DFT results

Formula, Symmetry, Case, Functional, Result, measured
K4AgAuP2, C2/m, -, r2SCAN meta-GGA, lattice parameter a 7.601 Å; cell length b 9.790 Å; c lattice constant 5.999 Å, -
TiSiGe, No. 13, -, r2SCAN meta-GGA, lattice parameter a 4.875 Å; cell length b 8.651 Å; c lattice constant 4.871 Å; theoretical density 5.520 g/cm^3; average nearest-neighbor distance 2.542 Å; lattice angle β of the conventional cell 119.5 deg, -
α-cristobalite SiO2, P41212, "C substituting for O, 6.25% C", HSE06 hybrid DFT, "lattice parameter a 5.131 Å; c lattice constant 7.190 Å; ⟨d_NN⟩ (dopant site, 2-fold coordination) 1.813 Å; volumetric strain based on volume per atom 4.261 %", -
Ag₃CsSe₂, No. 12, -, r2SCAN meta-GGA, lattice parameter a 16.74 Å; cell length b 4.428 Å; c lattice constant 9.256 Å, "a = 16.742, b = 4.441, c = 9.097 Å (diffraction, on the paper's own axes)"
Cr₂WTa, No. 225, -, r2SCAN meta-GGA, lattice parameter a 6.087 Å, -
Sr₂CN₂F₂, No. 164, "S-for-F substitution (S(F)), 1 of 8 replaced", r2SCAN meta-GGA, "lattice parameter a 4.109 Å; c lattice constant 8.508 Å; ⟨d_NN⟩ (dopant site, 10-fold coordination) 2.989 Å; volumetric strain based on volume per atom 5.763 %", -
TaS2, R-3m, "W substituting for Ta, 1 in 8", r²SCAN+D3(BJ), "lattice parameter a 3.347 Å; c lattice constant 36.02 Å; ⟨d_NN⟩ (dopant site, 6-fold coordination) 2.435 Å; volumetric strain based on volume per atom -0.945 %", -
PtIrBaO₆, No. 149, -, r2SCAN meta-GGA, lattice parameter a 5.269 Å; c lattice constant 5.740 Å, -
Sc4BiSe2, P21/m, -, r2SCAN meta-GGA, lattice parameter a 3.934 Å; cell length b 12.75 Å; c lattice constant 6.640 Å, -
SnCu₂Te₃, No. 8, "Na-for-Sn substitution (Na(Sn)), 1 of 5 replaced", r2SCAN meta-GGA, "lattice parameter a 7.489 Å; cell length b 13.01 Å; c lattice constant 4.317 Å; ⟨d_NN⟩ (dopant site, 4-fold coordination) 2.944 Å; volumetric strain based on volume per atom -0.166 %", -
AlGaPt₂Sr, No. 119, "Cu-for-Pt substitution (Cu(Pt)), 1 of 10 replaced", r2SCAN meta-GGA, "lattice parameter a 4.236 Å; c lattice constant 11.05 Å; ⟨d_NN⟩ (dopant site, 5-fold coordination) 2.560 Å; volumetric strain based on volume per atom -0.480 %", -
HgCd₂SeTe₂, No. 36, "Bi-for-Se substitution (Bi(Se)), 1 of 6 replaced", r2SCAN meta-GGA, "lattice parameter a 13.58 Å; cell length b 7.904 Å; c lattice constant 7.518 Å; ⟨d_NN⟩ (dopant site, 4-fold coordination) 2.818 Å; volumetric strain based on volume per atom 1.371 %", -
rock-salt CaSe, -, -, DFT (PBEsol), lattice parameter a 5.876 Å; theoretical density 3.898 g/cm^3; average nearest-neighbor distance 2.938 Å; average distance d_avg from Ca to the 6 nearest atoms 2.938 Å, "a = 5.91 Å (host lattice for dilute Eu2+ doping), density = 3.77 g/cm³ (B1)"
ZnMg₂O₃, No. 40, "S-for-O substitution (S(O)) (site 1 of 3), 1 of 12 replaced", r2SCAN meta-GGA, "lattice parameter a 5.776 Å; cell length b 7.959 Å; c lattice constant 7.920 Å; ⟨d_NN⟩ (dopant site, 4-fold coordination) 2.298 Å; volumetric strain based on volume per atom 5.082 %", -
GaPtIrMn, No. 119, -, r2SCAN meta-GGA, lattice parameter a 4.040 Å; c lattice constant 6.975 Å, -
TiTaIr2Co4, P4mm, "Ru substituting for Ir, 1 in 8", r2SCAN meta-GGA, lattice parameter a 3.722 Å; c lattice constant 7.245 Å; volumetric strain based on volume per atom -0.166 %, -